Computed values

r²SCAN+rVV10 predicts that beta-silver vanadium trioxide in Cm has a calculated Kane energy at the minimum direct band gap of 0.01 eV. r²SCAN predicts that the (10-1) surface of Zr8O3N in P2/m has a work function φ of 3.36 eV. r²SCAN+rVV10 gives IrGeAs in Pmn21 a ΔHf of -0.41 eV/atom. Boltzmann equation in r²SCAN gives Y3InS6 in Pnnm a Wigner coherence term as a fraction of the total lattice thermal conductivity at 300 K (r2SCAN, Boltzmann transport) of 23.55 %, a r2SCAN anisotropy ratio (max/min) of the lattice thermal conductivity κL at 300 K of 2.54, a κ_lat along the lowest-conductivity axis (T = 300 K, r²SCAN) of 1.03 W m-1 K-1, a r2SCAN average phonon linewidth-to-frequency ratio at 300 K of 2.7 % and a r2SCAN BTE lattice thermal conductivity at 300 K, averaged over x, y and z of 1.59 W m-1 K-1. r²SCAN predicts that a (150) slab of naldrettite (Pd2Sb) has a specific surface energy of 0.95 J/m^2. r²SCAN gives the (01-11) surface of GeSi3O8 in P3221 a specific surface energy of 1.58 J/m^2. Boltzmann equation in r²SCAN, with S's mass set to 79 predicts that Mg2SeS in Pna21 (temperature: 300, mass of: S, mass: 79.0) has a directionally averaged κL at 300 K from the r2SCAN phonon BTE with one element's mass altered of 19.90 W m-1 K-1, a phonon thermal conductivity κph in the highest-κ direction at 300 K, from the Boltzmann equation with r2SCAN and a modified mass for one element of 21.89 W m-1 K-1, a smallest principal component of the lattice thermal conductivity tensor at 300 K from the Boltzmann transport equation with r²SCAN and a modified mass for one element of 18.84 W m-1 K-1, a lattice thermal conductivity anisotropy κ_max/κ_min at 300 K with one element's mass changed (BTE, r2SCAN) of 1.16, an orientationally averaged lattice thermal conductivity κl at 300 K with monoisotopic elements and mass substitution on one species (Peierls–Boltzmann equation, r2SCAN) of 21.31 W m-1 K-1 and an average phonon linewidth-to-frequency ratio at 300 K from the r2SCAN Boltzmann transport equation with the mass of one element modified of 0.74 %. r²SCAN gives CaCu2Al3 in P6/mmm a shear modulus μ of 68 GPa and a Young's modulus E of 163 GPa. HSE predicts that Ga2Te5 in C2/m has a calculated minimum direct energy gap of 1.08 eV and a bandgap calculated with spin–orbit coupling (SOC) of 0.69 eV. In experiments on Ga2Te5 (I4/m), the smallest direct gap is 1.36 eV (film, optical absorption corrected for scattering). r²SCAN gives Sr2Ga3Sn in P6/mmm a cell volume per atom of 27.2 Å³ per atom. HSE gives CaSb2Te4 in R-3m a calculated minimum direct energy gap of 0.71 eV. r²SCAN predicts that magnesium metaphosphate in C2/c has a phononic thermal conductivity κph parallel to the crystallographic a axis at 300 K from the BTE at the r2SCAN level of 5.55 W m-1 K-1, a BTE-calculated b-direction phonon thermal conductivity κph at 300 K in r2SCAN of 5.54 W m-1 K-1, a c-axis lattice thermal conductivity at 300 K from the Boltzmann transport equation with r2SCAN of 12.38 W m-1 K-1, a phonon mean free path at 50% cumulative lattice thermal conductivity at 300 K (BTE, r2SCAN) of 15.7 nm, an average LTC at 300 K excluding isotope scattering, from r2SCAN Boltzmann transport calculations of 7.65 W m-1 K-1 and a τ_4ph⁻¹/τ_tot⁻¹ for heat-carrying modes (r2SCAN-BTE, T = 300 K) of 17.8 %. HSE gives Sb4S5 in P21 a calculated minimum direct energy gap of 2.16 eV. r²SCAN+rVV10 gives a (114) slab of scheelite-type rubidium perrhenate a specific surface energy of 0.32 J/m^2. r²SCAN gives ZrTi2O6 in P1 a calculated density of 4.79 g/cm3, a ΔE vs. competing phases of 32 meV/atom and a crystal binding energy relative to isolated atoms of 7.00 eV/atom. Experiment gives ZrTi2O6 (srilankite, Pbcn) a density of 4.77 g/cm³. r²SCAN predicts that LaFe9Si4 in I4/mcm has a net spin moment of 1.55 μB per atom.